According to DFT (LDA), Ti3FeTe6 in #148 has a cell volume per atom of 22 A^3/atom.

At the MS-B86bl level, D03 Fe3Al (uniaxial [110] strain of +0.75%) (remark: doubtful: the cells may differ in a second way, such as a distortion that only some of them made, so their differences needn't come from the stated change) shows a cell volume per atom of 12 A^3/atom.

At the DFT-r2SCAN level, AlInS2 in #166 shows a cell volume per atom of 20 A^3/atom.

At the DFT-r2SCAN level, Sc2HfNiCu2Al3 in Amm2 (+3.6% biaxial strain in the (001) plane) shows a cell volume per atom of 17 A^3/atom.

According to DFT-r2SCAN, SrMg2AlGe in I4mm has a cell volume per atom of 24 A^3/atom.

At the MACE-MPA-0 (machine-learned potential) level, SrCa2Cu9 in #166 shows a cell volume per atom of 17 A^3/atom.

According to DFT-PBEsol, Mn3Al in #194 (remark: not the ground state) has a cell volume per atom of 11 A^3/atom.

At the TM level, MgHg5S2Te4 in #156 ((0001) biaxial strain, ε = +1.2%) shows a cell volume per atom of 32 A^3/atom.

According to DFT-r2SCAN, KSmSe2 in R-3m has a cell volume per atom of 31 A^3/atom.

According to HSE06+D3(BJ), C5H3Cl2N in #42 has a cell volume per atom of 14 A^3/atom.

At the DFT-r2SCAN level, Mn3Ni in #223 shows a cell volume per atom of 10 A^3/atom.

At the r2SCAN+D3(BJ) level, C12H4Br4O2 in #14 (external pressure of 2 GPa) shows a cell volume per atom of 13 A^3/atom. When C12H4Br4O2 (P21/c) at ambient pressure is measured, the volume is 14.55 Å³/atom (100 K, diffraction).

According to SCAN+rVV10, In3AlAs4 in #65 has a cell volume per atom of 22 A^3/atom.

At the DFT-PBEsol level, Zr8In4Cd3Ga in #139 shows a cell volume per atom of 21 A^3/atom.

At the DFT-PBEsol level, HfCoIn5 in #123 shows a cell volume per atom of 20 A^3/atom.

According to DFT-r2SCAN, V6MoFe in #200 has a cell volume per atom of 13 A^3/atom.

According to SevenNet-l3i5 (machine-learned potential), CaNb2O6 in P4/mmm has a cell volume per atom of 14 A^3/atom. As measured, CaNb2O6 (Pbcn) has a volume of 12.41 Å³/atom (diffraction).

At the SevenNet-0 (machine-learned potential) level, Si5Ge3Sn2 in #8 (uniaxial [001] strain of +0.75%) shows a cell volume per atom of 24 A^3/atom.

According to DFT-PBEsol, MnIrCoAl in P4/nmm (+1.6% uniaxial strain along [001]) has a cell volume per atom of 13 A^3/atom.

According to DFT-PBEsol, Ag2CdSnSe2Te2 in #5 has a cell volume per atom of 30 A^3/atom.

At the DFT-PBEsol level, NiAgCuAl in #47 ((001) biaxial strain, ε = +3%) shows a cell volume per atom of 13 A^3/atom.

According to DFT-PBEsol, Pt5Ni3 in #123 (NSP calculation) has a cell volume per atom of 13 A^3/atom.

At the DFT-PBEsol level, PbCu2O2 in I41/amd shows a cell volume per atom of 15 A^3/atom. Measurements on PbCu2O2 (C2/c) find a volume of 15.08 Å³/atom (diffraction).

According to r2SCAN+rVV10, Ti4IrNi3 in R-3m has a cell volume per atom of 14 A^3/atom.